| crystal | symmetry | case | method | remark | result | lab value |
|---|---|---|---|---|---|---|
| Pt2S3Te | P3m1, #156 | +3% biaxial strain in the (0001) plane, other dimensions held | rVV10 | without LO-TO splitting | ω_max(Γ) 286 cm⁻¹ | - |
| Ag2ZnAuLa2 | Cm, #8 | - | r2SCAN meta-GGA | - | density 8.701 g/cm3; mean nearest-neighbour (NN) spacing 2.854 Å; unit-cell parameter a 9.416 Å; lattice parameter b 7.498 Å; c lattice constant 9.426 Å; β (conventional cell) 119.9 ° | - |
| GeSe2 | R-3m, #166 | on the lattice of PtSe2 | HSE06 hybrid DFT | - | theoretical energy gap 0.00 eV | unstrained GeSe2 (amorphous): optical gap 2.18 eV (298 K, Tauc gap) |
| ZrNbAs2 | P-6m2 | - | PET-OMat-S (machine-learned potential) | - | C44 111.6 GPa; νH 0.300; longitudinal acoustic velocity (polycrystalline average) 5.403 km s⁻¹; transverse wave speed cT in a polycrystalline solid 2.887 km s⁻¹; θD^el 356.6 K | - |
| Zn2P2Se5S | P1, #1 | - | rVV10 | - | GH 14.88 GPa; VRH Young's modulus 38.70 GPa; largest normal-mode wavenumber at the simulation cell's Brillouin-zone center 501.2 cm⁻¹; excess enthalpy over a mechanical mixture of R-3 ZnPS3 and R-3 ZnPSe3 2.523 meV/atom; νH 0.300 | - |
| ZnCdMgTe3 | R3m, #160 | - | r2SCAN+rVV10 | - | theoretical minimum direct energy gap 1.538 eV | - |
| La2S3 | R-3, #148 | on the lattice of Lu2S3 | DFT (PBEsol) | - | theoretical minimum direct energy gap 1.927 eV | unstrained La2S3 (γ, Th3P4-defect structure, I-43d): optical gap 2.9 eV |
| GaCu2Ag | P4/mmm, #123 | - | BLYP | - | mean atomic volume 15.5 Å^3/atom | - |
| B20 NiSi | - | - | HSE06 hybrid DFT | - | mean atomic volume 11.1 Å^3/atom | NiSi (Pnma): volume 12.10 Å³/atom (diffraction) |
| BaCa3ZnAg | Imm2 | - | r2SCAN meta-GGA | - | mean atomic volume 33.4 Å^3/atom | - |
| SrCaNCl | P63mc | - | r2SCAN meta-GGA | - | static k value 13.1 | - |
| GaCuPtMg | F-43m, #216 | - | r2SCAN meta-GGA | - | theoretical energy gap 0.00 eV | - |
| BeHg2Zn2Te5 | R3m | - | r2SCAN+SOC | doubtful: it includes the strain energy of another functional's geometry | formation energy from the elements -0.35 eV per atom | - |
| Zn5MgS4Se2 | P3m1, #156 | -1% biaxial strain in the (0001) plane | optPBE-vdW | - | mean atomic volume 21.7 Å^3/atom | - |
| NbW2Ta | F-43m, #216 | - | DFT (PBEsol) | - | νH 0.352; longitudinal acoustic velocity (polycrystalline average) 4.803 km s⁻¹; transverse wave speed cT in a polycrystalline solid 2.297 km s⁻¹; θD^el 302.3 K | - |
| zinc blende SnGe | - | - | r2SCAN meta-GGA | - | electronic density of states near the Fermi level (within about 0.2 eV) 0.015 states/eV per atom | - |
| Y3Ni2Au | P4/mmm | - | DFT (PBEsol) | - | bulk modulus K 94 GPa | - |
| Sr2STe | R-3m | - | LAK | - | mean atomic volume 33.2 Å^3/atom | - |
| TaCuAg2Te4 | P-42m, #111 | - | SevenNet-l3i5 (machine-learned potential) | - | C44 9.72 GPa; νH 0.270; longitudinal acoustic velocity (polycrystalline average) 2.064 km s⁻¹; transverse wave speed cT in a polycrystalline solid 1.159 km s⁻¹; θD^el 120.3 K | - |
| Zn2Sb2O7 | C2/c, #15 | - | SevenNet-0 (machine-learned potential) | without LO-TO splitting | ω_max(Γ) 839 cm⁻¹ | - |
| AlCd3B8 | P6/mmm, #191 | - | r2SCAN meta-GGA | - | density 5.901 g/cm3; mean nearest-neighbour (NN) spacing 2.057 Å; unit-cell parameter a 3.082 Å; c lattice constant 15.42 Å; average distance from the Cd site to its 12 nearest neighbors 2.722 Å | - |
| AlPt2Ti | Fm-3m, #225 | - | optB88-vdW | - | formation energy from the elements -0.94 eV per atom | - |
| MgVO3 | Cmcm | -3% uniaxial strain along [001], other dimensions held | HSE06 hybrid DFT | - | theoretical energy gap 4.10 eV | - |
| ZnRhIrTa | I-4m2, #119 | -0.75% uniaxial strain along [001] | PET-OMat-S (machine-learned potential) | - | mean atomic volume 15.0 Å^3/atom | - |
| AuSr2 | Pnnm, #58 | +1.2% biaxial strain in the (010) plane | PET-MAD-S 1.6 (machine-learned potential) | without LO-TO splitting | ω_max(Γ) 125 cm⁻¹ | - |
| Sn2NiAuPd | P3m1, #156 | +1% biaxial strain in the (10-10) plane | LDA (VWN) | - | electronic density of states near the Fermi level (within about 0.2 eV) 0.407 states/eV per atom | - |
| AlB2P3 | P3m1, #156 | - | HSE06 hybrid DFT | doubtful | theoretical minimum direct energy gap 1.583 eV | - |
| HfMnSb2 | P-3m1, #164 | - | mTASK | - | electronic density of states near the Fermi level (within about 0.4 eV) 0.265 states/eV per atom; spin polarization P close to the Fermi level -7.51 %; maximum spin magnetic moment on a single atom 4.356 μB | - |
| WZr4TiN6 | P4mm | - | DFT (PBEsol) | - | mean atomic volume 11.1 Å^3/atom | - |
| SnRb2Br6 | I4/m, #87 | - | r2SCAN meta-GGA | - | mean atomic volume 34.6 Å^3/atom | - |
| GaBNAs | P-6m2 | at 1.5 GPa | HSE06+D3 | doubtful: two programs disagree under rev-vdW-DF2 | c lattice constant 6.783 Å | - |
| Rh3MgB | Amm2, #38 | - | TM | - | electronic density of states near the Fermi level (within about 0.2 eV) 0.704 states/eV per atom | - |